Calculated properties

formula	symmetry	method	ΔHf [eV/atom]	expt.
Bi2In2Au2Pt	C2/m	r2SCAN+rVV10	-0.23	-
SnRhPd2	P4/mmm	r²SCAN	-0.36	-
In2MnCaCl6	R-3	r2SCAN+U+rVV10	-1.67	-
GaN	P42/mnm	r²SCAN	-0.60	GaN (P63mc): formation enthalpy -0.54 eV/atom
Ag2CuSiS4	I-4	r²SCAN	-0.42	-
PtNi3	P6_3/mmc	r²SCAN	-0.06	-
Rb2MnAlSe4	Fddd	r2SCAN+rVV10	-1.16	-
MnTl2RbCl5	I4/mcm	r2SCAN+U+rVV10	-1.57	-
BiSn3Zn4Sr2	P-4m2	r²SCAN	-0.37	-
NbTaCAs	P-3m1	r²SCAN	-0.71	-
C7H16F3NO3S	P-1	r2SCAN+rVV10	-0.59	-
Y2Sc6Zr	P-62m	r²SCAN	0.08	-
Ti6Pb2O	P-3m1	r²SCAN	-0.76	-
ScBa2O3Br	P4/nmm	r²SCAN	-3.21	-
TiIBr	Pmn2_1	r2SCAN+U+rVV10	-1.24	-
SrMgVP2O8	P-1	r2SCAN+U	-2.88	-
CaLaMg10	Pmmm	r²SCAN	-0.05	-
IrFe5Hf6	Cmmm	r²SCAN	-0.31	-
In4Pt2Y5	Pbam	r²SCAN	-0.95	-
Al2Ru3Cr	Cmmm	r²SCAN	-0.50	-
Pt9Na3B5	Cmcm	r²SCAN	-0.48	-
titanium trifluoride (TiF3)	Cmmm	r2SCAN+U	-3.66	TiF3 (R-3c): formation enthalpy -1436.2 kJ/mol (298 K)
neodymium cuprate (Nd2CuO4)	Cmce	r²SCAN	-2.78	-
In3PtNi2Y3	P-62m	r²SCAN	-0.70	-